## Cu2CdSiTe4 (Ama2, orthorhombic)
TM results
calculated bandgap: 0.47 eV

## Hf2OBr5 (I4/mmm, tetragonal)
SevenNet-l3i5 (machine-learned potential) results
remark: without LO-TO splitting
highest phonon wavenumber at q = 0 (without LO–TO splitting): 616 cm^-1

## titanium silicide (Ti3Si) (Cmcm, orthorhombic)
r²SCAN+rVV10 results
atomic volume: 15.3 Å³/atom

## Nb2TiGeC4 (P3m1, trigonal)
HSE06 results
electronic DOS in a window of about ±0.2 eV centered on the Fermi energy: 0.240 states/eV per atom

## RbAlSe2O8 (P-3m1, trigonal)
r²SCAN results
E_form: -1.48 eV/atom

## TaWFe2Co8 intermetallic (P-4m2, tetragonal)
MACE-MPA-0 (machine-learned potential) results
second-order elastic constant C44: 115.1 GPa
Poisson's ratio ν_H in the Hill approximation: 0.316
polycrystalline longitudinal sound velocity: 5.992 km/s
polycrystalline transverse sound velocity: 3.107 km/s
θ_D^el: 452.3 K

## RaAg2SiS4 (I222, orthorhombic)
r²SCAN results
electron band mass: 0.28 m_0

## potassium nickel lead oxide (K2NiPbO4) (P2/m, monoclinic), ferromagnetic (100) sheets with alternating magnetization
GAM results
maximum local spin moment: 1.503 μ_B

## Pd3Al intermetallic (Pm-3m, cubic)
r²SCAN results
bulk modulus B_0: 184 GPa

## In3B2AsSb4 (Imm2, orthorhombic)
PBEsol results
electronic DOS in a window of about ±0.2 eV centered on the Fermi energy: 0.159 states/eV per atom

## Mg4S2I3Br (Cm, monoclinic)
rVV10 results
remark: without LO-TO splitting
highest phonon wavenumber at q = 0 (without LO–TO splitting): 318 cm^-1

## lanthanum manganese aluminum oxide (La2MnAlO6) (R-3, rhombohedral)
PBEsol results
E_form: -3.00 eV/atom

## C6H8N10O10 (P-1, triclinic), (010) in-plane biaxial strain of +1.6%
TASK results
calculated bandgap: 2.99 eV

## PtAgCuAl intermetallic (Pmmm, orthorhombic), (001) in-plane biaxial strain of +1.6%
SCAN results
electronic DOS in a window of about ±0.2 eV centered on the Fermi energy: 0.342 states/eV per atom
Fermi-surface average of v_F: 7.639 10⁵ m/s

## barium nickel oxide (Ba3Ni2O6) (I4/mmm, tetragonal), (100) in-plane biaxial strain of -2.4%
MACE-MPA-0 (machine-learned potential) results
atomic volume: 15.5 Å³/atom

## corundum-type Mg4Ta2O9 (P-3c1, trigonal), (11-20) in-plane biaxial strain of -1%
SevenNet-l3i5 (machine-learned potential) results
atomic volume: 11.0 Å³/atom
observed: unstrained Mg4Ta2O9 (P-3c1): volume = 10.82 Å³/atom (diffraction)